SnSb<sub>2</sub>S<sub>2</sub>Te<sub>2</sub>, two-dimensional (2D) nanosheet, biaxially strained in plane by +2% by HSE06@PBE => calculated min. direct gap 0.646 eV
ordered Cs<sub>0.5</sub>Na<sub>0.5</sub>PbCl<sub>3</sub> [#123] by WC => calculated min. direct gap 1.870 eV
ZrGeO<sub>4</sub> [#119], biaxially strained by +3% in the (110) plane by GW (G0W0@PBE) => calculated min. direct gap 4.637 eV
CdCs<sub>2</sub>Se<sub>2</sub>O<sub>6</sub> [#166] by PBE0@PBE => calculated min. direct gap 6.162 eV
In2GaAlO6 [P-6m2], at 3 GPa by GW (G0W0@PBE) => calculated min. direct gap 3.541 eV
ordered AlAs<sub>0.5</sub>Sb<sub>0.5</sub> [#156], +2% strain along [0001], no Poisson relaxation by DFT (PBE) => calculated min. direct gap 0.203 eV
ordered In<sub>0.5</sub>Al<sub>0.5</sub>P<sub>0.5</sub>As<sub>0.5</sub> [#156] by r2SCAN+D3(BJ) => calculated min. direct gap 1.752 eV
PbTiSr<sub>2</sub>O<sub>6</sub> [#87] by LAK => calculated min. direct gap 2.093 eV
SnBrI, two-dimensional (2D) nanosheet by revPBE => calculated min. direct gap 2.712 eV
In2GeSiO7 [Cm] by HSEsol => calculated min. direct gap 3.894 eV
GeSb<sub>2</sub>Se<sub>2</sub>Te<sub>2</sub>, two-dimensional (2D) nanosheet, biaxially strained in plane by +2.4% by HSE06@PBE => calculated min. direct gap 0.926 eV
Cs2GeCl3I3 [R3m], +0.75% uniaxial strain along [0001] by DFT (PBEsol) => calculated min. direct gap 0.226 eV
wurtzite BN, biaxially strained by +3% in the (0001) plane, cell otherwise fixed by r2SCAN meta-GGA => calculated min. direct gap 8.437 eV; vs experiment: BN (hexagonal layered, P63/mmc): smallest direct gap = 6.36 eV (film, 300 K, photocurrent excitation spectroscopy)
rock-salt LiH, [111] axis strained uniaxially by +1.6% by GW (G0W0@LDA) => calculated min. direct gap 4.640 eV
ordered Sc<sub>0.5</sub>Al<sub>0.5</sub>N [#12], biaxially strained by +1% in the (001) plane by HSE06 hybrid DFT => calculated min. direct gap 2.798 eV
GaIn<sub>5</sub>N<sub>6</sub> [#156], [0001] axis strained uniaxially by +1% by r2SCAN meta-GGA (remark: doubtful: the gap is so narrow that the bands may be crossed or inverted) => calculated min. direct gap 0.028 eV